Computed values

As measured, AlLi (Fd-3m) has a formation enthalpy of -13 kcal/mol, or -0.282 eV/atom (298 K). At the DFT-PBE level, B32 AlLi shows a formation energy of -0.18 eV/atom.
In the lab, NiO4S (Cmcm) shows a formation enthalpy of -213 kcal/mol (298 K, dissociation pressure). According to DFT-r2SCAN, orthorhombic NiO₄S (space group Cmcm) has a formation energy of -1.41 eV/atom.
According to revPBE+D3, η-Ni₃Ti has an elastic constant C33 of 424 GPa, an elastic constant C44 of 101 GPa and an elastic constant C66 of 122 GPa.
Measurements on Ba3V2O8 (R-3m) find a band gap of 3.8 eV (powder, diffuse reflectance). According to DFT-HSE06, Ba3V2O8 (space group R-3m) (on the r2SCAN structure) has a calculated least direct gap of 5.55 eV.
According to HSE06, corrected for spin-orbit coupling, Cu3SbSe3 (space group Pnma) has a calculated least direct gap of 1.68 eV.
In experiments on B2Zr (P6/mmm), a = 3.17 Å (AlB2 type). According to optB86b-vdW, AlB2-type B₂Zr has a lattice constant a of 3.166 Å and a lattice constant c of 3.538 Å.
As measured, I2Ni (R-3m) has an optical gap of 1.25 eV. At the r²SCAN+U+rVV10 with independent particles and G0W0's gap, where absorption reaches 1 per μm level, CdCl2-type I₂Ni (space group R3̄m) (on the r2SCAN+U+rVV10 structure) (remark: by direct transitions alone, 0.39 eV above the indirect gap) shows a calculated optical gap of 2.56 eV.
Measurements on Mo2C (Pbcn) find a formation enthalpy of -52.3 kJ/mol, or -0.181 eV/atom (orthorhombic, 298 K). According to BLYP, Mo2C (space group Pbcn) has a formation energy of -0.07 eV/atom.
When Ge (Fd-3m) is measured, the bulk modulus is 77.2 GPa (isothermal). At the r²SCAN+D3 level, diamond-cubic Ge (space group Fd3̄m) shows a bulk modulus of 74 GPa.
Experiment gives ClI (P21/c) a formation enthalpy of -33.6 kJ/mol. According to MACE-MPA-0 (a learned potential that was trained on PBE), at its own relaxed structure and not DFT's, monoclinic ClI (space group P2₁/c) has a formation energy of -0.16 eV/atom.
According to LC-ωPBE, scheelite-type MoO₄Sr (space group I4₁/a) (on the r2SCAN structure) has a calculated band gap of 10.84 eV.
Measurements on BaO3Zr (Pm-3m) find a highest zone-centre phonon of 516 cm⁻¹ (cubic perovskite, single crystal, infrared reflectivity with Kramers-Kronig analysis). At the MS2 level, cubic perovskite BaO₃Zr (remark: without LO-TO splitting) shows a highest zone-center phonon of 495 cm-1.
As measured, La2S5Zr (Pnma) has a volume of 21.71 Å³/atom (100 K, diffraction). At the vdW-DF2 level, orthorhombic La₂S₅Zr (space group Pnma) shows a volume of 24.0 Å³/atom.
At the HSEsol level, rhombohedral Ca₂N (space group R3̄m) shows a formation energy of -0.81 eV/atom.
When C4K2N4Zn (Fd-3m) is measured, a = 12.54 Å (spinel). According to BEEF-vdW, cyanospinel C₄K₂N₄Zn has a lattice constant a of 12.741 Å.
In the lab, Co2FeGe (Fm-3m) shows a saturation moment per atom of 1.498 μB (polycrystal, saturation magnetization). At the PBE0 level, full-Heusler Co₂FeGe shows a magnetic moment of 1.50 μB/atom.
In experiments on AuIn2 (Fm-3m), the Debye temperature is 187 K (CaF2 type, calorimetric, from 1.4-4.2 K heat capacity, low-temperature calorimetry). At the HSEsol level, fluorite-type AuIn₂ shows a Debye temperature of 187 K.
As measured, CdSiP2 (I-42d) has a formation enthalpy of -0.2819 eV/atom. According to r²SCANh, CdSiP2 (space group I-42d) has a formation energy of -0.30 eV/atom.
In experiments on I4Si (Pa-3), the formation enthalpy is -189.5 kJ/mol, or -0.3928 eV/atom (298 K). At the PET-MAD (a learned potential that was trained on r²SCAN), at its own relaxed structure and not DFT's level, cubic I₄Si (space group Pa3̄) shows a formation energy of -0.43 eV/atom.
According to vdW-DF2, rhombohedral P₂S₆Sn (space group R3) has a formation energy of -0.26 eV/atom.
At the r²SCAN+D3 level, rhombohedral CrO₂Pd (space group R3̄m) shows an isotropic shear modulus of 72.4 GPa, an isotropic Young's modulus of 193 GPa, an isotropic Poisson's ratio of 0.334, an elastic constant C11 of 260 GPa, an elastic constant C12 of 109 GPa and an elastic constant C13 of 143 GPa.
At the MS2 level, orthorhombic F₃MnNa (space group Pnma) shows a calculated band gap of 2.58 eV.
According to r²SCAN0, pyrite-type NiSe2 (space group Pa-3) has a calculated band gap of 3.01 eV.
According to vdW-DF2, zinc-blende GaSb has a volume of 33.1 Å³/atom.
As measured, CoCr2O4 (Fd-3m) has a = 8.336 Å (powder XRD). At the r²SCANh level, spinel CoCr₂O₄ (space group Fd3̄m) shows a lattice constant a of 8.313 Å.
According to rVV10, orthorhombic La₄Ni₃O₁₀ (space group Cmce) has a formation energy of -2.57 eV/atom.
In the lab, Ga4GePb4S12 (P-421c) shows a band gap of 2.35 eV (tetragonal, approximate). According to HSEsol, tetragonal Ga₄GePb₄S₁₂ (space group P4̄2₁c) has a calculated band gap of 3.01 eV.
When S2Sn (P-3m1) is measured, the bulk modulus is 29 GPa (berndtite, single crystal, linear P-V fit to 5 GPa, static compression). At the optB86b-vdW, Reuss's bound, as under hydrostatic pressure level, 2H-S₂Sn shows a bulk modulus of 25 GPa.
According to B3LYP, monoclinic Al₄BaSe₇ (space group Pc) has a calculated band gap of 3.61 eV.
Experiment gives AsSe3Tl3 (R3m) a = 9.87, c = 7.094 Å (single crystal). At the AM05 level, rhombohedral AsSe₃Tl₃ (space group R3m) shows a lattice constant a of 9.945 Å and a lattice constant c of 7.117 Å.
According to DFT-r2SCAN, BaMnF4 (space group Cmc21) has an elastic constant C44 of 21.0 GPa and an elastic constant C66 of 23.5 GPa.
As measured, BiCuOSe (P4/nmm) has a Young's modulus of 76.5 GPa (298 K) and a Poisson's ratio of 0.25 (298 K). According to r²SCAN+D4, tetragonal BiCuOSe (space group P4/nmm) has an isotropic shear modulus of 36.0 GPa, an isotropic Young's modulus of 95.3 GPa, an isotropic Poisson's ratio of 0.324, an elastic constant C11 of 161 GPa, an elastic constant C12 of 68.6 GPa and an elastic constant C13 of 65.0 GPa.